Simulation summary

- W2TiMoSe8 [Pmm2], P substituting for Se (next to 1 Ti and 2 W), 1 in 16: GFN1-xTB (tight binding) (remark: doubtful: the cell isn't fully relaxed) density of states within about 0.4 eV of the Fermi energy 0.396 states/eV per atom
- IrCo7Si8 [R3], iron dopant on a cobalt site (FeCo) (site 3 of 3), 1 in 14: DFT-HSE06 density of states within about 0.4 eV of the Fermi energy 0.254 states/eV per atom
- SrPd2Sb [Pmmn]: DFT-r2SCAN density of states within about 0.4 eV of the Fermi energy 0.413 states/eV per atom
- Zr3Zn3N [Fd-3m], lithium dopant on a zinc site (LiZn) (6-fold site), 1 in 12: DFT-HSE06 density of states within about 0.4 eV of the Fermi energy 0.573 states/eV per atom
- Au2Si [Fm-3m]: DFT-PBEsol density of states within about 0.4 eV of the Fermi energy 0.373 states/eV per atom
- ScMn4Al8 [C2/m], zinc dopant on an aluminum site (ZnAl) (12-fold site), 1 in 16: r²SCAN+SOC density of states within about 0.4 eV of the Fermi energy 0.605 states/eV per atom
- Ca3LaY3Te8 [R-3m]: DFT (LDA) density of states within about 0.4 eV of the Fermi energy 0.292 states/eV per atom
- CsTcCl6 [R-3m], neutral Tc interstitial, 32-atom cell: DFT (LDA) density of states within about 0.4 eV of the Fermi energy 0.984 states/eV per atom
- TiNbCN [P4mm], neutral niobium-site vacancy (VNb) (next to 1 C and 5 N), 32-atom cell: DFT-r2SCAN density of states within about 0.4 eV of the Fermi energy 0.346 states/eV per atom
- TaNb2N3 [P-3m1], carbon dopant on a nitrogen site (CN) (site 4 of 4), 1 in 24: DFT-PBEsol density of states within about 0.4 eV of the Fermi energy 0.226 states/eV per atom
- YHfSb [P4/nmm], neutral antisite yttrium on the hafnium sublattice (YHf), 24-atom cell: DFT-r2SCAN density of states within about 0.4 eV of the Fermi energy 0.703 states/eV per atom
- Sr5Pb3F [Fmmm], neutral lead-site vacancy (VPb) (9-fold site), 36-atom cell: DFT-r2SCAN density of states within about 0.4 eV of the Fermi energy 0.511 states/eV per atom
- CrAl8 [I4/mmm]: WC density of states within about 0.4 eV of the Fermi energy 0.530 states/eV per atom, degree of spin polarisation around EF -1.24 %, largest local spin magnetic moment μ_spin 2.219 Bohr magnetons
- SrRu2GeAs [I4mm], gold dopant on a ruthenium site (AuRu), 1 in 10: BLYP density of states within about 0.4 eV of the Fermi energy 0.389 states/eV per atom
- SnSi5C4Ge2 [Pmm2]: DFT-HSE06 density of states within about 0.4 eV of the Fermi energy 0.079 states/eV per atom
- Y6NiSb2 [P-62m], tantalum dopant on an yttrium site (TaY) (11-fold site), 1 in 18: DFT-r2SCAN density of states within about 0.4 eV of the Fermi energy 0.685 states/eV per atom, degree of spin polarisation around EF 16.34 %, largest local spin magnetic moment μ_spin 0.862 Bohr magnetons
- Ca2RhZn3 [R-3m]: DFT-PBEsol density of states within about 0.4 eV of the Fermi energy 0.588 states/eV per atom
- Co2FeAl [Fm-3m], Cd substituting for Al, 1 in 8: r²SCAN+rVV10 density of states within about 0.4 eV of the Fermi energy 0.463 states/eV per atom, degree of spin polarisation around EF -22.12 %, largest local spin magnetic moment μ_spin 2.966 Bohr magnetons
- Hf3InN [Cmcm], neutral hafnium-site vacancy (VHf) (14-fold site), 30-atom cell: optB88-vdW density of states within about 0.4 eV of the Fermi energy 0.520 states/eV per atom
- V2Ni9Ge [P4/mmm], neutral germanium-site vacancy (v_Ge), 48-atom cell: r²SCAN+rVV10 density of states within about 0.4 eV of the Fermi energy 0.869 states/eV per atom, degree of spin polarisation around EF 27.58 %, total magnetization of the cell 3.222 Bohr magnetons, largest local spin magnetic moment μ_spin 0.454 Bohr magnetons
- ordered Zr0.5Ti0.5Se2 [P2/m], tungsten dopant on a titanium site (WTi), 1 in 4: DFT-HSE06 density of states within about 0.4 eV of the Fermi energy 0.278 states/eV per atom
- Sc5Rh2Au [Fmmm], neutral scandium-site vacancy (VSc) (9-fold site), 32-atom cell: DFT-HSE06 density of states within about 0.4 eV of the Fermi energy 0.625 states/eV per atom
- Y3ZnAl2 [P4/mmm], nickel dopant on an aluminum site (NiAl), 1 in 8: DFT-r2SCAN density of states within about 0.4 eV of the Fermi energy 0.590 states/eV per atom
- SnGe3Si10 [R3m], antimony dopant on a germanium site (SbGe) (site 2 of 3), 1 in 9: DFT-r2SCAN density of states within about 0.4 eV of the Fermi energy 0.154 states/eV per atom
- TaNb2MoS8 [Cm], neutral interstitial tantalum (Ta_i), 24-atom cell: HSE06+D3(BJ) (remark: doubtful: the cells may differ in a second way, such as a distortion that only some of them made, so their differences needn't come from the stated change) density of states within about 0.4 eV of the Fermi energy 0.283 states/eV per atom
- Hf2S2SeTe [P1], neutral selenium-site vacancy (VSe) (site 2 of 2), 24-atom cell: optB88-vdW density of states within about 0.4 eV of the Fermi energy 0.356 states/eV per atom
- AlB2-type CrB2: r²SCAN+SOC density of states within about 0.4 eV of the Fermi energy 0.403 states/eV per atom, largest local spin magnetic moment μ_spin 2.138 Bohr magnetons, maximum absolute local orbital moment 0.011 Bohr magnetons; vs experiment: ordered moment 0.5 μB (hexagonal C32 (AlB2-type), single crystal, for Cr, neutron scattering)
- Yb2Si2O7 [C2/m], N substituting for O (site 1 of 3), 4.76% N: DFT (LDA) density of states within about 0.4 eV of the Fermi energy 0.165 states/eV per atom
- YCo3Cu2 [P6/mmm], iron dopant on a cobalt site (FeCo), 1 in 18: DFT-PBEsol density of states within about 0.4 eV of the Fermi energy 0.901 states/eV per atom, degree of spin polarisation around EF -49.33 %, total magnetization of the cell 22.32 Bohr magnetons, largest local spin magnetic moment μ_spin 2.326 Bohr magnetons
- YPtSi [Pnma], Zr substituting for Y, 1 in 8: HISS+SOC density of states within about 0.4 eV of the Fermi energy 0.285 states/eV per atom
- RuIrO4 [Cmmm], neutral C interstitial, 24-atom cell: OFR2 density of states within about 0.4 eV of the Fermi energy 0.446 states/eV per atom
- rhombohedral Ni3C: DFT-r2SCAN density of states within about 0.4 eV of the Fermi energy 0.580 states/eV per atom